Computed values

| compound | space group | case | functional | remark | calculated bandgap [eV] | measured |
|---|---|---|---|---|---|---|
| W4Mo4Cr(010) surface | Fmmm, #69 | 9.3 Å film | DFT (r2SCAN) | - | 0.00 | - |
| C40 TaGe2 | P6422, #181 | - | DFT (PBEsol) | - | 0.00 | band gap 0 eV (C40, a metal, no gap) |
| SrRu2O6(11-20) surface | P-31m, #162 | 5.2 Å film | hybrid DFT (HSE06) | - | 0.98 | bulk SrRu2O6 (P-31m): band gap 0.4 eV (single crystal, 10 K, Ru L3 RIXS) |
| HfVN2 | P4/mmm | - | DFT (PBEsol) | - | 0.00 | - |
| ScNbO4 | Cmcm | - | hybrid DFT (HSE06) | - | 5.13 | ScNbO4 (P2/c): optical gap 4.8 eV (from a fit with excitons, not a Tauc plot, at room temperature, by diffuse reflectance, on a powder) |
| Cr4CuTe8 | F-43m, #216 | - | hybrid DFT (HSE06) | - | 0.00 | - |
| Rb2PdCl3I(110) surface | Amm2, #38 | 4.1 Å film | r2SCAN+rVV10 | - | 2.07 | - |
| RuB2 | - | (100) slab, about 10 Å thick, with Ir for the outermost Ru | DFT (PBEsol) | - | 0.00 | - |
| Ti2W2C3(001) surface | C2/m, #12 | 5.1 Å film | HISS | - | 0.00 | - |
| Pt3Si | Pnma | (100) surface, 13.8 Å film | r2SCAN+rVV10 | - | 0.00 | - |
| AgAuPdSn(110) surface | F-43m, #216 | 18.4 Å film | rev-vdW-DF2 | - | 0.00 | - |
| UNiPt4 | F-43m, #216 | - | HISS | - | 0.00 | - |
| ordered CdSe0.75Te0.25(11-20) surface | R3m, #160 | 10.9 Å film | hybrid DFT (HSE06) | - | 1.93 | - |
| Y2ScGaN4(010) surface | C2/m, #12 | 4.9 Å film | HISS+SOC | doubtful: the run may have ended in a false, metastable or unconverged electronic or spin state | 0.00 | - |
| Sc2NiGa(110) surface | P4/mmm, #123 | 9.1 Å film | DFT (PBEsol) | - | 0.00 | - |
| AgLiMnAsTe4 | I-4, #82 | - | DFT (r2SCAN) | - | 0.00 | - |